First-principles data

compound, space group, case, theory, volume [Å³/atom], experimental value
NiAl3Ge3, P-3m1, -, r2SCAN meta-GGA, 19.1, -
GeSe, R-3m, no spin, r2SCAN+rVV10, 23.7, GeSe (Pnma): volume 22.57 Å³/atom (diffraction)
Ba4SnC3, C2/m, -, r2SCAN meta-GGA, 33.5, -
TiNbSn2, P2/m, -, r2SCAN meta-GGA, 20.0, -
Ta2MoN5, Cmcm, -, r2SCAN meta-GGA, 12.6, -
BaSbAs2, C2/m, -, r2SCAN+rVV10, 29.7, -
Ba5C2F2, P21/m, -, r2SCAN meta-GGA, 34.4, -
MoMn3C, P-4m2, -, r2SCAN meta-GGA, 11.9, -